Within DFT (PBEsol), Mo<sub>2</sub>RhNi (Pmmn, orthorhombic) is found to have a calculated band gap E<sub>g</sub> of 0.00 eV.
SnTe (P6<sub>3</sub>/mmc, hexagonal) was studied in DFT (r2SCAN), where its DOS within ~0.4 eV of E<sub>F</sub> equals 0.187 states/eV per atom.
Within DFT (PBEsol), TaNb2WGa2 (P4mm) (2 + 2 superlattice) is found to have an optical reflectance for 589 nm light of 50.86 %, a refractive index at 589 nm of 3.762, an optical constant k at λ = 589 nm of 2.818, a refractive index at 193 nm of 1.697 and an optical constant k at λ = 193 nm of 2.810.
Within DFT (PBEsol), VPdIr<sub>4</sub> (C2/m, monoclinic) is found to have a heat of formation of -0.16 eV per atom.
RhLiZnGa (P-1, triclinic) (2/2 superlattice) was studied in DFT (r2SCAN), where its DOS within ~0.4 eV of E<sub>F</sub> equals 0.258 states/eV per atom.
A sheet of Co2AsTe2 (two layers, parallel, Te over Co) was studied in HSE06+D3(BJ), where its calculated band gap E<sub>g</sub> equals 0.00 eV.
As measured, ZrGeO4 (I41/a) has a volume of 10.41 Å³/atom (diffraction). ZrGeO4 (I41/a) was studied in PET-OMAD-S (machine-learned potential), where its V/N equals 10.4 Å^3/atom.
Within DFT-LDA, Heusler TaCo<sub>2</sub>Al (remark: doubtful) is found to have an isotropic aggregate V<sub>P</sub> of 5.265 km s⁻¹, a polycrystalline transverse sound velocity of 2.235 km s⁻¹ and an elastic Debye temperature θ<sub>D</sub> of 325.1 K.
Within PBEsol+DMFT, Ti<sub>2</sub>Co<sub>4</sub>IrPt (P4/mmm, tetragonal) (1/1 superlattice) is found to have a long-time d-shell moment in the paramagnet (maximum over sites) of 0.292 Bohr magnetons, an instantaneous d-shell moment (maximum over sites) of 1.597 Bohr magnetons and an effective mass enhancement of 1.470.
In the lab, ZnCN2 (I-42d) shows a volume of 13.16 Å³/atom (293 K, diffraction). Within hybrid DFT (HSE06), ZnCN<sub>2</sub> (R-3m, rhombohedral) is found to have a V/N of 10.8 Å^3/atom.
Within PET-OMat-S (machine-learned potential), HfTiIr (Imma, orthorhombic) is found to have a heat of formation of -0.77 eV per atom.
chalcopyrite AgAlS<sub>2</sub> was studied in PET-OMAD-S+D3(BJ) (machine-learned potential), where its heat of formation equals -0.80 eV per atom.
In experiments on GaTe (C2/m), the volume is 29.94 Å³/atom (diffraction). NaCl-type GaTe was studied in SevenNet-0 (machine-learned potential), where its V/N equals 27.6 Å^3/atom.
MnRhZn<sub>2</sub> (P4/mmm, tetragonal) was studied in PBEsol+DMFT, where its long-time d-shell moment in the paramagnet (maximum over sites) equals 3.460 Bohr magnetons and its instantaneous d-shell moment (maximum over sites) equals 3.592 Bohr magnetons.
K2ScInO4 (P-6m2) (2 + 2 superlattice) was studied in DD-RSH-CAM, where its threshold energy for strong absorption (10 per micrometer) equals 6.554 eV, its optical reflectance for 589 nm light equals 7.981 %, its refractive index at 589 nm equals 1.788, its optical constant k at λ = 589 nm equals 0.000, its refractive index at 193 nm equals 2.148 and its optical constant k at λ = 193 nm equals 0.129.
CaLaCu<sub>2</sub>Si<sub>2</sub>Ge<sub>2</sub> (Amm2, orthorhombic) (1/1 superlattice) was studied in PET-OMat-S (machine-learned potential), where its heat of formation equals -0.50 eV per atom.